Calculated properties

the GaTi3N(1 0 0) surface (Pm-3m) was studied in PET-MAD, on structures that it relaxed and DFT didn't (remark: on the TiGa side of (100), O next to Ti, H to Ga and Ti), where its barrier to splitting adsorbed H2O by a learned potential, which relaxed the structures equals 0.61 eV, its transition-state energy for splitting H2O by a learned potential, which relaxed the structures equals -0.353 eV and its energy of H2O's fragments side by side by a learned potential, which relaxed the structures equals -1.75 eV.

Be2ZnS3 (Cc) was studied in r2SCAN+rVV10, where its share of the equilibrium shape on its main form of face equals 33 % and its sphericity of the equilibrium shape equals 0.90.

Al15InCu16Se16S16 (C2) was studied in r2SCANh, where its formation energy equals -0.89 eV/atom.

The (401) surface of KTl3Se2 (C2/m) was studied in r²SCAN (remark: perhaps lowered by a distortion), where its surface energy equals 0.15 J/m2.

C14 Be2Fe was studied in r²SCAN, where its mean energy of a set of vacancies equals 2.17 eV.

Within r2SCAN+rVV10, V_{Cd}^{0} in CdAg2GeTe4 (I-4) is found to have a change of the net moment by a vacancy of 0.00 μB.

Zn2SnO4 (Pnma) was studied in r²SCAN, where its magnetic moment equals 0.00 μB/atom.

Within r²SCAN, PdSr2Ge (Amm2) is found to have a magnetic moment of 0.00 μB/atom.

Within r2SCAN0, Mg31CuO32 (P4/mmm) is found to have a calculated band gap of 4.96 eV.

In the lab, ZnCdSe2 (alloy, F-43m) shows a band gap of 2.1 eV (experimental value quoted from Adachi's 2009 compilation). Within QSGW with the vertex, ZnCdSe2 (P-4m2) is found to have a band gap by QSGW with the vertex of 2.33 eV and a least direct gap by QSGW with the vertex of 2.33 eV.

Within the study of adsorption in HSE06+D4 (starting from r2SCAN's structures), the D022 titanium trialuminide(0 0 1) surface (I4/mmm) is found to have an adsorption energy of H by HSE06+D4 of -0.97 eV.

Within HSE06, LiHgAsO4 (Cmcm) is found to have a calculated least direct gap of 2.75 eV.